Computed values

MEAM (force field) run on SiC (space group Iba2) finished: volume = 9.7 Å3/atom; vs experiment: SiC (R3m): volume = 10.33 Å³/atom (diffraction)
rev-vdW-DF2 run on α-PbO (space group P4/nmm), sheet, 2 layers finished: cleavage energy E_cl = 0.29 J/m^2
DFT (LDA) run on (10-10) wurtzite indium monoantimonide surface, 16.2 Å film finished: conduction band minimum below the vacuum level = 4.51 eV; vs experiment: InSb (phase not stated): electron affinity = 4.59 eV (77 K)
DFT (LDA) run on zirconium silicide (Zr3Si2), (100)-oriented film, about 11 Å thick, with C for the outermost Si finished: calculated energy band gap = 0.00 eV